Computed values

- ordered Hg0.25Cd0.75Se (space group R3m, no. 160): hybrid DFT (HSE06) computed VBM–CBM gap 0.9 eV
- MgBe3Se4 (space group P-43m, no. 215), +3% biaxial strain in the (001) plane, other dimensions held: hybrid DFT (HSE06) computed VBM–CBM gap 3.6 eV
- nitrogen (space group Pa-3, no. 205): HSE06+D3(BJ) computed VBM–CBM gap 9.4 eV; vs measured: N2 (Pa-3): optical gap 8.5 eV (film, 6 K, VUV absorption)
- Cs2LiRhF6 (space group P-3m1), +1% uniaxial strain along [11-20]: hybrid DFT (HSE06) computed VBM–CBM gap 4.8 eV